Crystal  Space group  System  Theory  Remark  Result  expt.
AlGa5As6  P3m1  -  HSE06@PBE  -  computed minimum vertical band gap 1.387 eV  -
VWTiC2  R3m  +3.6% biaxial strain in the (0001) plane  LAK  -  density of electronic states g(E) within roughly 0.2 eV on either side of the Fermi level 0.362 states/eV per atom  -
Ge2Bi2S2Te3  Cm  -  PET-OMat-S (machine-learned potential)  without LO-TO splitting  top zone-centre optical mode 295 cm^-1  -
HfWTi2O8  Cmmm  -3% uniaxial strain along [100], other dimensions held  r²SCAN  -  magnetic moment 0.17 μB per atom  -
GeBi2Te4  -  sheet, -1.6% biaxial strain in its plane  HSE06@PBE  doubtful  E_vac − E_CBM 4.24 eV  -
Bi3SbTe6  -  sheet, +1.6% biaxial strain in its plane  MS2  -  ionisation energy 5.39 eV  -
W4Ta2CN5  P3m1  -  r²SCAN+rVV10  doubtful: it includes the strain energy of another functional's geometry  formation energy per atom -0.53 eV atom⁻¹  -
PtRu7  Im-3m  -  PET-OMat-S (machine-learned potential)  without LO-TO splitting  top zone-centre optical mode 202 cm^-1  -
Si5C2Ge2Sn  R3m  -  r²SCAN  -  formation energy per atom 0.47 eV atom⁻¹  -
CoMnCs2I6  P-3m1  -  PET-OMat-S (machine-learned potential)  -  volume per atom 41.3 Å³/atom  -
ZnCd2CaO4  P3m1  -  HSE06@PBE  -  computed E_gap 1.77 eV  -
Al2Ga3InN6  P-4m2  +1.5% biaxial strain in the (001) plane  GGA-PBE  -  perpendicular strain ε_⊥ along the (001) normal -1.692 %  -
Hf4TaC5  I4/mmm  -  MACE-MPA-0 (machine-learned potential)  -  Voigt–Reuss–Hill shear modulus 219.6 GPa; Young's modulus (Voigt–Reuss–Hill average) 531.7 GPa; second-order elastic constant C11 595.1 GPa; second-order elastic constant C12 180.4 GPa; second-order elastic constant C13 145.4 GPa; second-order elastic constant C33 623.8 GPa  -
YSc2GaN4  P4/mmm  -  MACE-MPA-0 (machine-learned potential)  without LO-TO splitting  top zone-centre optical mode 682 cm^-1  -
HfSSe  P2/m  -1% uniaxial strain along [001]  HSE06@PBE  -  computed minimum vertical band gap 1.469 eV  -
A7 antimony  -  -  GGA-PBEsol  -  unit-cell parameter a 4.314 angstrom; c 11.03 angstrom; volumetric mass density 6.827 g/cc; average nearest-neighbor distance 2.920 angstrom  a = 4.301, c = 11.232 Å (78 K, diffraction), density 6.7 g/cm³ (rhombohedral, 293 K)
anatase-type zirconium oxide  -  -  HSE06@PBE  -  computed minimum vertical band gap 6.061 eV  ZrO2 (monoclinic, P21/c): smallest direct gap 5.3 eV (electron energy loss spectroscopy)
3R beta-CuCNS  -  -  GGA-PBEsol  -  hole effective mass (harmonic mean over directions) 0.642 mₑ  -
Ge2ZnO3  C2/m  -  PBEsol+D3(BJ)  -  CBM effective mass 1.04 mₑ  -
Pt3TeO6  R3  -  r²SCAN  doubtful: it includes the strain energy of another functional's geometry  formation energy per atom -0.25 eV atom⁻¹  -
PbCdTe2  P-4m2  -  GGA-PBEsol  -  computed E_gap 0.47 eV  -
rhombohedral LN  R3c  -1% biaxial strain in the (10-10) plane  HSE06@PBE  -  computed E_gap 5.44 eV  unstrained LiNbO3 (trigonal, R3c): band gap 4.2 eV (single crystal)
SnGe3Se4  Pm  -  LDA (VWN)  -  hole effective mass (harmonic mean over directions) 0.355 mₑ  -
beta1-ZnPd  -  +2% uniaxial strain along [100]  GGA-PBEsol  without LO-TO splitting  top zone-centre optical mode 211 cm^-1  -